According to HSE06, spinel cobalt(II) chromite (#227) (geometry optimized at the r²SCAN+rVV10 level) (remark: on the structure from r²SCAN+rVV10) has an ε_inf of 4.74. At the r²SCAN level, FeSi-type OsSi (P213) shows a cell volume per atom of 13.5 A^3/atom. Experiment gives it a volume of 13.22 Å³/atom (diffraction). According to BEEF-vdW, Cu1 Rb1 Se3 Zr1 (#63) has a cell volume per atom of 26.6 A^3/atom. At the r2SCAN+rVV10 level, HgIn2Te4 (I-42m) shows a cell volume per atom of 35.0 A^3/atom. Experimentally, HgIn2Te4 (I-4) has a volume of 33.81 Å³/atom (diffraction). At the GGA-PBE level, hercynite (ferrous aluminate) shows an E_form of -2.37 eV/atom. Experimentally, it has a formation enthalpy of -470 kcal/mol, or -2.91 eV/atom (298 K). At the optB86b-vdW level, cubic nickel diselenide shows a longitudinal sound speed of 4.76 km/s, a v_T of 2.50 km/s and a θ_Debye of 323 K. In the lab, it shows a Debye temperature of 297 K (calorimetric, near 0 K, from T^3 law). According to HSE06+D3, disodium ditungstate (#64) (remark: D3 may have made this false) has an E_form of -2.13 eV/atom. Experiment gives Na2W2O7 (Cmce) a formation enthalpy of -574.8 kcal/mol, or -2.266 eV/atom (298 K). At the GGA-PBE level, zinc tungsten oxide (#13) shows an E_form of -1.92 eV/atom. In the lab, it shows a formation enthalpy of -293 kcal/mol (298 K). At the r2SCAN+rVV10 level, Na2In2GeS6 (Cc) shows a cell volume per atom of 25.0 A^3/atom. As measured, it has a volume of 25.07 Å³/atom (293 K, diffraction). According to r2SCAN+D3, aragonite CaCO3 (Pnma) has a cell volume per atom of 11.1 A^3/atom. Measurements on it find a volume of 11.35 Å³/atom (diffraction). At the HSE06 level, rock-salt PbTe (Fm-3m) shows a highest Γ-point phonon frequency including LO-TO splitting of 117 cm-1 and a Γ-point LO phonon wavenumber of 117 cm-1. In experiments on it, the zone-centre LO phonon is 114 cm⁻¹ (temperature-independent, neutron scattering and tunneling). At the rev-vdW-DF2 level, thallium gallium ditelluride (#140) shows an E_form of -0.35 eV/atom. At the RPBE level, Heusler Ru2MnSi (Fm-3m) shows an E_form of -0.47 eV/atom. At the RPBE level, Al1 Sc2 (#194) shows an E_form of -0.34 eV/atom. According to r2SCAN+rVV10, cadmium silicon diphosphide (#122) has a cell volume per atom of 21.1 A^3/atom. According to G0W0 from r2SCAN, plus r2SCAN's shift by spin-orbit coupling, Na1 O10 Te4 Y1 (#133) (at the r2SCAN geometry) has a calculated energy gap of 5.30 eV.